SrB6 (Pm-3m), -0.75% [110] uniaxial strain by PBE0 => calculated minimum direct band gap 1.062 eV [experimental value: unstrained SrB6 (cubic hexaboride (CaB6 type), Pm-3m): band gap 1.0 eV (20 K, ARPES)]
ordered Hf0.5Zr0.5O2 (P-4m2) by HSE06@PBE => calculated minimum direct band gap 6.405 eV
C28H20N2O2S2 (P21/c), at 1.5 GPa by PBEsol+D3(BJ) => calculated minimum direct band gap 1.263 eV
La2Na2SbCl5 (I4/mmm), 0.5 GPa by evGW@r2SCAN => calculated minimum direct band gap 0.350 eV